Simulation summary

- monoclinic Hg<sub>2</sub>NbO<sub>6</sub>Sb [C2, No. 5]: hybrid DFT (HSE06) mean atomic volume 18 Å³/atom
- rhombohedral CaN<sub>2</sub>Sn [R-3m, No. 166]: r²SCAN+rVV10 mean atomic volume 13 Å³/atom
- triclinic F<sub>16</sub>K<sub>7</sub>NaNb<sub>8</sub>O<sub>16</sub> [P1, No. 1]: r²SCANh mean atomic volume 15 Å³/atom
- tetragonal CoFeLuSi<sub>2</sub> [I-4m2, No. 119]: DFT (r2SCAN) mean atomic volume 14 Å³/atom
- monoclinic Al<sub>3</sub>Fe<sub>3</sub>Mn<sub>2</sub> [C2/m, No. 12]: DFT (r2SCAN) mean atomic volume 13 Å³/atom
- monoclinic BiIn<sub>3</sub>Pb<sub>2</sub>S<sub>8</sub> [C2/m, No. 12]: DFT (r2SCAN) mean atomic volume 25 Å³/atom
- CsHgSb [Pbca]: DFT (r2SCAN) mean atomic volume 40 Å³/atom
- Sc2TeS2 [Immm]: HSE06+D3 mean atomic volume 24 Å³/atom
- tetragonal F<sub>6</sub>InMnNa [P4<sub>2</sub>nm, No. 102]: r²SCAN+U mean atomic volume 14 Å³/atom
- orthorhombic MoO<sub>4</sub>P [Cmcm, No. 63]: r²SCAN+U mean atomic volume 12 Å³/atom
- rhombohedral Ga<sub>2</sub>PSe [R3m, No. 160]: r²SCAN+rVV10 mean atomic volume 22 Å³/atom
- rhombohedral Bi2Te3 [R-3m]: rev-vdW-DF2 mean atomic volume 35 Å³/atom [lab value: volume = 33.87 Å³/atom (diffraction)]
- orthorhombic BGaO<sub>4</sub>Zn [Pnma, No. 62]: DFT (r2SCAN) mean atomic volume 9 Å³/atom
- monoclinic CO<sub>2</sub>S<sub>12</sub> [C2/m, No. 12]: HSE06+D3 mean atomic volume 24 Å³/atom
- rhombohedral In<sub>3</sub>O<sub>6</sub>Sn [R-3, No. 148]: DFT (r2SCAN) mean atomic volume 14 Å³/atom
- hexagonal B<sub>6</sub>ScTi<sub>2</sub> [P6/mmm, No. 191]: DFT (r2SCAN) mean atomic volume 9 Å³/atom